According to DFT (PBE), bismuth germanate (Bi4Ge3O12) (I-43d) has an isotropic modulus of rigidity of 39.3 GPa, a Young's modulus (isotropic average) of 91.7 GPa, a ν_iso of 0.168, a C11 of 100 GPa, a C12 of 18.8 GPa and a C13 of 18.8 GPa. In experiments on it, the C11 is 115.8 GPa (single crystal, 298 K) and the C12 is 27 GPa (single crystal, 298 K). At the HSE06 hybrid DFT level, Y-124 (Y124) shows a Cu spin moment of 0.68 μ_B. At the DFT-LDA level, hexagonal iron germanide shows an average volume per atom of 13 A^3/atom. Experiment gives FeGe (P213) a volume of 12.89 Å³/atom (diffraction). According to MS2, NbMn2 (P63/mmc) has a cell parameter a of 4.832 Å and a unit cell dimension c of 7.998 Å. Measurements on NbMn2 (P63/mmc) find a = 4.88, c = 7.98 Å (C14 Laves, MgZn2-type, 100 K, single crystal XRD).